Computed values

Formula	Space group	System	measured	Functional	Remark	Computed energy gap [eV]
In<sub>3</sub>Al<sub>2</sub>As<sub>3</sub>Bi<sub>2</sub>	#160	fixed In<sub>3</sub>Al<sub>2</sub>As<sub>3</sub>Sb<sub>2</sub> cell	-	TASK	-	0.00
Li2CaSe2	P-3m1	-	-	r2SCAN	-	3.43
AsOCl	#129	-	-	RS-DDH	-	2.74
PdO<sub>2</sub>	#164	-	-	DD-r²SCANH	-	1.88
Al<sub>3</sub>B<sub>2</sub>As<sub>5</sub>	#44	(100) in-plane biaxial strain of -1.5%	-	HSE06	-	1.31
In2BaCl2Br2	C2/m	-	-	M08-HX	-	4.60
Ag<sub>2</sub>HgGeTe<sub>4</sub>	#82	(001) in-plane biaxial strain of -0.75%	-	r2SCAN	doubtful: the gap is so narrow that the bands may be crossed or inverted	0.09
MgGeO<sub>3</sub> ilmenite	-	-	MgGeO3 (Pbca): optical gap = 5.68 eV (polycrystal, 295 K, diffuse reflectance)	HSE06	-	5.94
AgP2	P21/c	+2% biaxial strain in the (100) plane, other dimensions held	-	GW (G0W0@r²SCAN)	-	1.12
Mo<sub>2</sub>S<sub>2</sub>SeTe	#8	-	-	LDA (VWN)	-	0.60
Pb2CdS2Se	P1	-	-	r2SCAN	-	1.09
LuAlO3	Imma	-	-	r2SCAN	-	5.21
HfZrAu2	P4mm	-	-	optB88-vdW	-	0.00
W<sub>3</sub>S<sub>8</sub>O	#65	-	-	HSE06	-	0.00
Ir2Rh2Cu	Cm	at 20 GPa	-	r²SCAN+SOC	-	0.00
CuAgS<sub>2</sub>C<sub>2</sub>O<sub>6</sub>F<sub>6</sub>	#146	-	-	HSE06+D3(BJ)	-	3.91